[r2SCAN meta-GGA] Re-Ni-Os compound Re2Ni2Os in Ama2, orthorhombic: volume = 12.8 Å³ per atom
[r2SCAN+U] BaLa2Cr2TiO9 in Cmmm: volume = 12.0 Å³ per atom
[r2SCAN+U] manganese vanadium oxide (Mn2V4O13) in C2/m, monoclinic: volume = 12.3 Å³ per atom
[HSEsol] cesium thallium actinium iodide (Cs2TlAcI6) in Fm-3m, cubic: volume = 55.3 Å³ per atom
[r2SCAN meta-GGA] ordered Ba2TaW0.5Mo0.5O6 in I4_1/amd, tetragonal: volume = 13.7 Å³ per atom
[r2SCAN meta-GGA] sodium barium gallium hydride (NaBaGaH6) in F-43m, cubic: volume = 12.6 Å³ per atom
[r2SCAN+D4] Bi2AlTe2Br5 in P-1, triclinic: volume = 33.4 Å³ per atom
[r2SCAN+U] manganese osmium oxide (MnOsO4) in C2/m, monoclinic: volume = 10.8 Å³ per atom
[r2SCAN meta-GGA] europium gadolinium nitride (EuGdN2) in P4/nmm, tetragonal: volume = 15.7 Å³ per atom
[r2SCAN meta-GGA] CaAg2GeS4 in I222, orthorhombic: volume = 21.9 Å³ per atom
[r2SCAN0] cesium sodium aluminum fluoride (Cs2NaAl3F12) in R-3m, rhombohedral: volume = 14.2 Å³ per atom; vs lab value: volume = 14.44 Å³/atom (diffraction)
[r2SCAN meta-GGA] K-Sr-Tl-Sn compound K3SrTlSn3 in P-1, triclinic: volume = 37.8 Å³ per atom